Simulation summary

compound	symmetry	measured	method	remark	result
PbF2	Fm-3m	shear modulus 22.97 GPa (fluorite, single crystal, 300 K, Hill average of single-crystal constants, ultrasonic pulse), Young's modulus 60.6 GPa (β), Poisson's ratio 0.33 (β), C11 88.8 GPa (cubic, single crystal, 300 K), C12 47.1 GPa (at room temperature)	rev-vdW-DF2	-	effective isotropic shear modulus μ 22.8 GPa; isotropic Young's modulus 61.8 GPa; polycrystalline Poisson's ratio ν 0.356; second-order elastic constant C11 106 GPa; second-order elastic constant C12 54.2 GPa; second-order elastic constant C13 54.2 GPa
zircon-type YAsO₄	#141	-	LAK	-	E_form -2.65 eV atom⁻¹
orthorhombic CsCu₂I₃	#63	-	LDA	-	E_form -0.61 eV atom⁻¹
RhSb3	Im-3	volume 24.59 Å³/atom (diffraction)	LDA	-	volume 24.2 Å³/atom
orthorhombic Ga₂Sn₂S₅	#33	-	OFR2	-	E_form -0.63 eV atom⁻¹
HgF	I4/mmm	formation enthalpy -485 kJ/mol for Hg2F2, or -1.257 eV/atom	PET-OMATPES (a learned potential that was trained on r2SCAN), at its own relaxed structure and not DFT's	-	E_form -1.34 eV atom⁻¹
wurtzite CdS	P63mc	formation enthalpy -161.9 kJ/mol, or -0.839 eV/atom (greenockite, 298.15 K)	BEEF-vdW, with its ensemble's spread	-	E_form -0.67 eV atom⁻¹
monoclinic Sr₂CaWO₆	-	a = 5.77, b = 5.854 Å (powder X-ray diffraction, on the paper's own axes)	LDA	-	unit cell dimension a 5.660 angstrom; b-axis lattice constant 5.800 angstrom; lattice parameter c 9.854 angstrom; β angle 125.17 deg
tetragonal MgF₂	-	a = 4.621 Å (tetragonal)	r2SCAN	-	unit cell dimension a 4.610 angstrom; lattice parameter c 3.036 angstrom
cubic YbCd₆	#197	volume 22.76 Å³/atom (diffraction)	r2SCAN+D4	-	volume 22.2 Å³/atom
tetragonal Sm₂Ti₂O₅S₂	#139	band gap 2.13 eV	BEEF-vdW	4f levels left out	calculated band gap Eg 0.92 eV
schafarzikite (FeSb₂O₄)	-	-	PBE+U	-	E_form -1.59 eV atom⁻¹
cubic GaV₄S₈	-	saturation moment per atom 0.062 μB	vdW-DF2	-	magnetic moment per atom 0.38 μ_B/atom
B2 NiAl	Pm-3m	formation enthalpy -117.6 kJ/mol (298 K)	PBE+D3	-	E_form -0.69 eV atom⁻¹
tetragonal Cr₅Ge₃	#140	-	HSE06	-	E_form -0.07 eV atom⁻¹
monoclinic CaV₂O₆	#12	-	revPBE+D3	it relaxed far from the starting structure	ion-clamped dielectric constant 4.99
orthorhombic Cs₂HgCl₄	#62	-	r2SCANh	-	calculated band gap Eg 4.22 eV
β-Ge₃N₄	-	Ge3N4 (phase not stated): formation enthalpy -65.3 kJ/mol, or -0.0967 eV/atom (298 K)	r2SCAN+D3	-	E_form -0.21 eV atom⁻¹
pyrite-type MnSe₂	-	ordered moment 5 μB (cubic, for Mn, 4.2 K)	RPBE	-	m_spin(Mn) 4.19 Bohr magnetons
rock salt CoO	#225	highest zone-centre phonon 336 cm⁻¹ (at room temperature, by infrared reflectivity, on a single crystal)	optB86b-vdW	without LO-TO splitting	highest phonon wavenumber at q = 0 (without LO–TO splitting) 377 cm⁻¹
Mn5Si3-type Zr₅Si₃	#193	a = 7.87, c = 5.547 Å (impurity-stabilised (C, N, B or O))	BLYP	-	unit cell dimension a 8.093 angstrom; lattice parameter c 5.667 angstrom
Pd3Si	Pnma	formation enthalpy -253 kJ/mol (298 K)	PBE	-	E_form -0.61 eV atom⁻¹
triclinic LiAl(PO₄)(OH)	#2	-	r2SCAN	-	static dielectric constant κ 6.9
orthorhombic Cs₂HgSn₃S₈	#19	volume 30.25 Å³/atom (293 K, diffraction)	rev-vdW-DF2	-	volume 30.3 Å³/atom